Computed values

Calculations on rhombohedral CrF6V (R-3) with PET-OMat-S (machine-learned potential) yield a cell volume per atom of 13.3 Å³ per atom. With HSE06+D3, we obtain for orthorhombic CO2 (Pnma) (at a pressure of 2 GPa) a cell volume per atom of 12.9 Å³ per atom. Experiment gives CO2 (Pa-3) at ambient pressure a volume of 14.82 Å³/atom (150 K, diffraction). With MACE-MPA-0 (machine-learned potential), we obtain for monoclinic PSc4SnTe2 (P2/m) a cell volume per atom of 24.0 Å³ per atom. Calculations on hexagonal CdPd2 (P6_3/mmc) with r2SCAN-L yield a cell volume per atom of 16.9 Å³ per atom. With PET-OMat-S (machine-learned potential), we obtain for rhombohedral Co4Cu3Ni (R-3m) (-0.5% isotropic strain within the (10-10) plane) a cell volume per atom of 11.1 Å³ per atom. With r2SCAN+rVV10, we obtain for monoclinic O6P4S (P2_1/c) a cell volume per atom of 15.9 Å³ per atom. Calculations on LuMn2Sn2 (I4/mmm) with HSE06 (remark: not the ground state) yield a cell volume per atom of 23.0 Å³ per atom. Calculations on TaMo3 (Immm) with EAM (force field) yield a cell volume per atom of 16.1 Å³ per atom. With mBEEF, we obtain for tetragonal Al2CaTe4 (P-42m) a cell volume per atom of 37.6 Å³ per atom. Calculations on tetragonal ordered Mg0.5Zn0.5O (I-42d) (+1.5% isotropic strain within the (001) plane) with rigid-ion Morse (force field) yield a cell volume per atom of 11.9 Å³ per atom. Calculations on tetragonal Al5NbW2 (I4/mmm) with PBEsol yield a cell volume per atom of 15.4 Å³ per atom. Calculations on tetragonal Li2O4U (I4/mmm) with PBEsol yield a cell volume per atom of 13.8 Å³ per atom. When Li2O4U (Pnma) is measured, the volume is 11.73 Å³/atom (diffraction). With r2SCAN+D3(BJ), we obtain for monoclinic AsS (C2/c) a cell volume per atom of 24.9 Å³ per atom. In the lab, it shows a volume of 25.07 Å³/atom (diffraction). With HSE06, we obtain for antiperovskite Ca3OSn (Pm-3m) (-0.75% isotropic strain within the (110) plane) a cell volume per atom of 22.3 Å³ per atom. Measurements on unstrained Ca3OSn (Pm-3m) find a volume of 22.59 Å³/atom (diffraction). Calculations on Hf3Si4C2Ge5 (R3m) with PBEsol yield a cell volume per atom of 18.2 Å³ per atom. With r2SCAN, we obtain for cubic CdCuMn2 (F-43m) a cell volume per atom of 15.4 Å³ per atom. Calculations on rock-salt HgO (Fm-3m) (started as I4/mmm) with MS-PBEl yield a cell volume per atom of 14.8 Å³ per atom. In the lab, HgO (Imm2) shows a volume of 16.13 Å³/atom (diffraction). Calculations on hexagonal CrMoP2 (P-6m2) (P-6m2 configuration, 6% heteroatomic pairs) with PET-OMat-S (machine-learned potential) yield a cell volume per atom of 13.5 Å³ per atom. With LDA, we obtain for rhombohedral Ag2I6Ir (R-3) a cell volume per atom of 29.5 Å³ per atom. With LAK, we obtain for Cu3Au-type Pt3Ti (-3% axial strain in the [110] direction) a cell volume per atom of 15.4 Å³ per atom. In the lab, unstrained Pt3Ti (Pm-3m) shows a volume of 14.80 Å³/atom (diffraction). With HSE06, we obtain for tetragonal AuMgSi2Sr (I-4m2) a cell volume per atom of 20.5 Å³ per atom. With PBEsol, we obtain for tetragonal BiTi7 (I4/mmm) (-3% isotropic strain within the (110) plane) a cell volume per atom of 16.8 Å³ per atom. Calculations on trigonal HfSSe5Sn2 (P3m1) with r2SCAN+rVV10 yield a cell volume per atom of 25.5 Å³ per atom. Calculations on orthorhombic AlCuPt (Imma) (at a pressure of 10 GPa) with PET-OMat-S (machine-learned potential) yield a cell volume per atom of 13.0 Å³ per atom.